* VTaGe4 (C2/m): optB88-vdW mean atomic volume 16.3 Å3/atom
* Mg2Si (Fm-3m), +1.5% biaxial strain in the (110) plane: PBEsol mean atomic volume 21.6 Å3/atom [measured: unstrained Mg2Si (Fm-3m): volume = 21.34 Å³/atom (diffraction)]
* Bi2S2Te (C2/m), +1.5% uniaxial strain along [100]: rev-vdW-DF2 mean atomic volume 29.5 Å3/atom
* KAlSiO4 (I-4), +1.2% biaxial strain in the (110) plane: MACE-MPA-0 (machine-learned potential) mean atomic volume 16.3 Å3/atom [measured: unstrained KAlSiO4 (P63): volume = 14.32 Å³/atom (diffraction)]
* Ge3Si2C3 (Fmm2): MACE-MPA-0 (machine-learned potential) mean atomic volume 13.8 Å3/atom
* ordered Ge0.5Si0.5 (I4/mmm): TM mean atomic volume 16.9 Å3/atom
* WNi3Zn2 (P4/mmm): PBEsol mean atomic volume 12.0 Å3/atom
* AuSn (P21/m): rev-vdW-DF2 mean atomic volume 22.3 Å3/atom [measured: AuSn (P63/mmc): volume = 22.35 Å³/atom (diffraction)]
* ordered Sc0.5Al0.5N (I41/amd), at 4 GPa: TM mean atomic volume 9.8 Å3/atom
* Ca2N2F (C2/c), +1% biaxial strain in the (001) plane: PET-OMat-S (machine-learned potential) mean atomic volume 15.3 Å3/atom
* Be3ZnS3Se (P3m1): r²SCAN+SOC mean atomic volume 16.4 Å3/atom
* full-Heusler MnCo2Sn: LDA mean atomic volume 12.5 Å3/atom [measured: volume = 13.57 Å³/atom (diffraction)]
* ordered Cd0.2Hg0.8S0.8Se0.2 (R3m): PBEsol+D3(BJ) mean atomic volume 25.7 Å3/atom
* KBr3 (P-1): HSE06 mean atomic volume 40.7 Å3/atom
* MgBe2Zn2Te5 (R3m): PET-OMAD-S (machine-learned potential) mean atomic volume 26.6 Å3/atom
* Pb5Se4Te (R-3m), +2% biaxial strain in the (0001) plane: GFN1-xTB (tight binding) mean atomic volume 27.1 Å3/atom
* ZrIrAuAl (F-43m): HSE06 mean atomic volume 16.9 Å3/atom
* Hf3Rh (Fm-3m): HSE06 mean atomic volume 19.1 Å3/atom
* ordered Ba0.5Ca0.5AgP (P-3m1): r²SCAN-L mean atomic volume 23.3 Å3/atom
* In5NP4 (R3m), +1.5% uniaxial strain along [0001]: SevenNet-0 (machine-learned potential) mean atomic volume 24.2 Å3/atom
* Ba2CdC3N6 (C2/m): PBEsol mean atomic volume 17.2 Å3/atom
* Pt3AuAl8 (Pm-3m): PET-MAD-S 1.6 (machine-learned potential) mean atomic volume 17.4 Å3/atom
* ordered CdS0.75Se0.25 (Pmm2): SOGGA mean atomic volume 25.3 Å3/atom
* ordered Sn0.3Ge0.3Si0.4 (R3m): PBEsol mean atomic volume 24.9 Å3/atom